DFT results

Calculations on CaCuZnTa₂N₅ (Cc) with HSE06 yield a ΔE_f of -0.76 eV/atom.

With r²SCAN+rVV10, from the optical spectrum, we obtain for LaPrTe2 (R-3m) a Drude plasma frequency of 4.91 eV.

Calculations on Fe₃Co₄ intermetallic (I4/mmm) with r2SCAN yield a computed band gap of 0.00 eV.

With r²SCAN, from the optical spectrum, we obtain for Ca₄ZrN₃ (calcium zirconium nitride) (P2₁/m) (wavelength: 633, thickness: 10) a Drude plasma frequency of 2.20 eV.

Calculations on Lu₂UO₆ (lutetium uranium oxide) (C2/c) with r2SCAN yield a shear elastic modulus of 71 GPa and an E-modulus of 183 GPa.

When Sb2Te2Se (R-3m) is measured, the band gap is 0.34 eV (296 K, optical transmission). With HSE06, we obtain for tetradymite-type Sb2Te2Se (R-3m) (remark: without spin-orbit coupling) a computed band gap of 0.35 eV.

With the bands' velocities (r²SCAN, with PBEsol's spin-orbit correction), we obtain for ReTcB₄ (rhenium technetium boride) (Pmmn) (spin-orbit: if heavy) an ω_p (r2SCAN + SOC correction, if any) of 5.55 eV.

With r2SCAN, we obtain for the (100) surface plane of MgCd₂S₃ (magnesium cadmium sulfide) (Cmc2₁) an E_vac − E_VBM of 6.63 eV.

Calculations on CoNi₂Ga₂Ge (cobalt nickel gallium germanide) (Cmmm) with r2SCAN yield a volume of 13.7 Å3/atom.

With PBEsol, we obtain for Ag3Hg2In (P2/c) a bulk modulus B_0 of 89 GPa.

Calculations on spinel CdAl₂O₄ (wavelength: 213, thickness: 1000, diameter: 30, bias: 2, gap: HSE06, bands: semilocal, hole mobility: 2) with HSE06, with r²SCAN's spin-orbit correction (remark: with an input set by hand) yield a computed energy gap of the photodiode's absorbing layer of 4.49 eV.

With r2SCAN, we obtain for the (101̄) surface plane of RbNb₃Se₃ (rubidium niobium selenide) (P2₁/m) a γ_surf of 0.14 J/m^2.